DFT results

Ge2CO2 in I-4m2, sheet, 2 layers
functional: r2SCAN+D3(BJ)
average nearest-neighbor distance: 1.830 Å
geometric thickness (center to center of the outermost atoms): 10.22 Å
mean spacing of neighbouring layers: 6.098 Å

Mo2 S5 Te3 W2 in Cm
functional: GGA-PBE
harmonic average of the effective mass of holes over crystal directions: 1.137 m_e

C1 N1 Ta2 W2 in P2/m, neutral tantalum self-interstitial (Ta_i), 24-atom cell
functional: r²SCAN
electronic DOS in a window of about ±0.4 eV centered on the Fermi energy: 0.446 states/eV per atom

hcp lanthanum in P63/mmc
functional: GGA-PBEsol
volume per atom: 34.8 Å^3/atom
experiment: La (Fm-3m): volume = 37.30 Å³/atom (diffraction)